{"formula": "MgZnGa", "sg": "I4mm, tetragonal", "xc": "SCAN+rVV10", "electronic DOS in a window of about ±0.2 eV centered on the Fermi energy [states/eV per atom]": 0.307, "mean Fermi velocity ⟨vF⟩ [10⁵ m/s]": 13.46}
{"formula": "BAl3N3Sb", "sg": "P3m1", "xc": "r2SCAN+rVV10", "heat of formation [eV/atom]": -0.74}
{"formula": "ZrVSn", "sg": "I4/mmm, tetragonal", "xc": "DFT (PBEsol)", "V/N [Å³/atom]": 19.1}
{"formula": "MgHg2TeSSe", "sg": "P2_1, monoclinic", "xc": "HSE12", "computed minimum direct band gap [eV]": 1.564}
{"formula": "PdPtF6", "sg": "R-3, rhombohedral", "xc": "rev-vdW-DF2", "V/N [Å³/atom]": 13.1, "experimental value": "volume 13.11 Å³/atom (diffraction)"}
{"formula": "K2Rb2SeTe", "sg": "R3m, rhombohedral", "xc": "DFT (LDA)", "heat of formation [eV/atom]": -1.17}
{"formula": "Rh3P3I5Cl", "sg": "P31m", "xc": "DFT (LDA)", "heat of formation [eV/atom]": -0.68}
{"formula": "CsCl-type CsBr", "sg": "Pm-3m", "xc": "GW (G₀W₀@HSE06)", "computed energy band gap [eV]": 7.12, "experimental value": "band gap 7.3 eV (CsCl type, mostly low-temperature values)"}
{"formula": "PbS", "sg": "P2_1/m, monoclinic", "case": "under 3 GPa pressure", "xc": "DFT (PBEsol)", "remark": "doubtful", "average electronic part of the relative permittivity": 14.03, "isotropically averaged refractive index n(λ → ∞)": 3.745, "experimental value": "PbS (Fm-3m) at ambient pressure: refractive index 4.1; PbS (NaCl type, Fm-3m) at ambient pressure: electronic permittivity 17.2 (300 K)"}
{"formula": "PtHgF6", "sg": "R-3, rhombohedral", "xc": "revM11", "computed energy band gap [eV]": 9.82}
{"formula": "ScBi2InO6", "sg": "R3, rhombohedral", "xc": "DFT (r2SCAN)", "heat of formation [eV/atom]": -2.04}
{"formula": "Sr2NiAgSi6", "sg": "Amm2", "xc": "optB86b-vdW", "computed energy band gap [eV]": 0.00}